{"formula": "KNa2ZnH5", "sg": "No. 71", "xc": "r²SCAN", "calculated min. direct gap [eV]": 2.297}
{"formula": "PdF4", "sg": "No. 43", "case": "(001)-plane biaxial strain: +2.4%", "xc": "PBEsol", "calculated min. direct gap [eV]": 0.823}
{"formula": "GeSi2", "sg": "I41/amd", "case": "at 1 GPa", "xc": "TPSSh", "calculated min. direct gap [eV]": 1.006}
{"formula": "K2ThSnS4", "sg": "No. 10", "case": "lattice parameters set to Rb2ThSnS4 values", "xc": "PBEsol", "calculated min. direct gap [eV]": 1.650}
{"formula": "KTaO2", "sg": "No. 194", "xc": "LDA", "calculated min. direct gap [eV]": 1.189}
{"formula": "Au2B2STe2Se", "sg": "No. 5", "xc": "r²SCAN", "calculated min. direct gap [eV]": 0.903}
{"formula": "Li5GaO4", "sg": "No. 10", "xc": "DD-r²SCANH", "calculated min. direct gap [eV]": 7.349}
{"formula": "InGaAl2N4", "sg": "No. 38", "case": "(001)-plane biaxial strain: -0.5%", "xc": "r²SCANh", "calculated min. direct gap [eV]": 2.832}
{"formula": "K2InCl5", "sg": "No. 5", "xc": "CAM-B3LYP+SOC", "calculated min. direct gap [eV]": 8.047, "GH [GPa]": 3.51, "modulus of elasticity (Hill average) [GPa]": 9.34, "Voigt-Reuss-Hill Poisson ratio ν_VRH": 0.330, "longitudinal sound speed in the polycrystalline material [km s⁻¹]": 2.546, "S-wave velocity of the polycrystalline material [km s⁻¹]": 1.281}
{"formula": "BaLuCuSe3", "sg": "No. 63", "xc": "PBEsol0", "calculated min. direct gap [eV]": 2.668}
{"formula": "orthorhombic MgSiN2", "sg": "Pna21", "case": "+0.8% biaxial strain in the (001) plane", "xc": "M06-SX", "calculated min. direct gap [eV]": 6.241, "observed": "MgSiN2 (Pna21): smallest direct gap = 6.35 eV (film, optical transmittance)"}
{"formula": "In2GaAlP4", "sg": "No. 38", "xc": "HSE06", "calculated min. direct gap [eV]": 1.977}